Computed values

DFT (r2SCAN) run on CsCl-type iron monoaluminide, +2% uniaxial strain along [110] finished: atomic volume = 11.6 Å³/atom [measured: unstrained FeAl (Pm-3m): volume 12.32 Å³/atom (diffraction)]
DFT (r2SCAN) run on tetragonal NbRuCu (space group I4mm) finished: atomic volume = 14.6 Å³/atom
PET-MAD-S 1.6 (machine-learned potential) run on Sn4ZnSeTe4 (space group R3m) (remark: doubtful: it relaxed to a cell whose proportions differ from the given one's by over 8%) finished: atomic volume = 31.1 Å³/atom
SevenNet-0+D3(BJ) (machine-learned potential) run on C9H7N3OS (space group P-1) finished: atomic volume = 10.7 Å³/atom [measured: volume 10.97 Å³/atom (298 K, diffraction)]
MACE-MPA-0 (machine-learned potential) run on orthorhombic BaSrZnBi₂ (space group Cmc2₁) finished: atomic volume = 36.1 Å³/atom
rev-vdW-DF2 run on hexagonal Ti₂TaC (space group P6₃/mmc), at 20 GPa finished: atomic volume = 12.9 Å³/atom
rSCAN run on tetragonal Hf₂NbSb (space group P4/mmm) finished: atomic volume = 20.6 Å³/atom
SevenNet-l3i5 (machine-learned potential) run on wolframite-type nickel(II) molybdate, -3% biaxial strain in the (001) plane finished: atomic volume = 10.7 Å³/atom